crystal  space group  case  method  result  experiment
CeB6  Pm-3m  -  PET-OMat-S (machine-learned potential)  cell volume per atom 10 A^3/atom  volume 10.16 Å³/atom (338 K, diffraction)
L10 AuCu  P4/mmm  at 4.5 GPa  WC  cell volume per atom 14 A^3/atom  AuCu (P4/mmm) at ambient pressure: volume 14.39 Å³/atom (diffraction)
B31 NiSi  -  -0.8% biaxial strain parallel to (010)  DFT (PBEsol)  distance from Ni to its farthest first-shell neighbor 2.649 angstrom; lattice strain Δd/d0 of the (010) planes 1.040 %  -
Ni7Al2Ge2  P-6m2  -  MACE-MPA-0 (machine-learned potential)  B0 155 GPa  -